Formula  Space group  Case  lab value  Theory  Remark  Result
C30H10F6N2O4S2  P2_1/c, #14  2 GPa  -  rVV10  without LO-TO splitting  top zone-centre optical mode 3185 cm-1
SrCaIrPtSn4  Amm2, #38  (001) biaxial strain, ε = -0.5%  -  HISS  -  density of states within about 0.2 eV of the Fermi energy 0.282 states/eV per atom; strain energy 0.725 meV per atom; avg. in-plane stress (+ = tension) -1.058 GPa
anti-K2NiF4-type K4OBr2  -  -  volume 31.25 Å³/atom (diffraction)  vdW-DF-cx  -  atomic volume 31.4 A^3/atom
SrHfSe3  Cmcm, #63  -  -  DFT-HSE06  -  theoretical direct band gap 1.145 eV
WTiSi2  Pmn2_1, #31  (010) biaxial strain, ε = -3.6%  -  DFT-r2SCAN  -  density of states within about 0.2 eV of the Fermi energy 0.622 states/eV per atom; strain energy 41.95 meV per atom; avg. in-plane stress (+ = tension) -12.62 GPa
MoPF6  R-3, #148  -  -  DFT-PBEsol  -  largest atomic spin magnetic moment 2.448 μ_B; median of the energy distribution of optical transitions 5.910 eV
SnGeSi8  Imm2  -  -  PET-MAD-S 1.6 (machine-learned potential)  -  G_VRH 48.17 GPa; Hill Young's modulus EH 120.2 GPa; Poisson's ratio (Hill) 0.248; estimated Vickers hardness (empirical correlation) 7.274 GPa; longitudinal sound speed in the polycrystalline material 6.716 km s⁻¹; transverse wave speed cT in a polycrystalline solid 3.888 km s⁻¹
Mn3Fe2Co2  R3m  -  -  DFT-PBEsol  -  density of states within about 0.2 eV of the Fermi energy 1.498 states/eV per atom
Mg4La4BiP3O2  Amm2, #38  -  -  DFT-PBEsol  without LO-TO splitting  top zone-centre optical mode 385 cm-1
Sc8ZrP6  R-3, #148  1.5 GPa  -  DFT-r2SCAN  -  atomic volume 20.2 A^3/atom
CH3Cl3Sn  Pnma, #62  4 GPa  CH3Cl3Sn (Pnma) at ambient pressure: volume 20.38 Å³/atom (293 K, diffraction)  rVV10  -  atomic volume 15.7 A^3/atom
V5Se4  I4/m, #87  -  -  BEEF-vdW  -  density of states within about 0.2 eV of the Fermi energy 0.766 states/eV per atom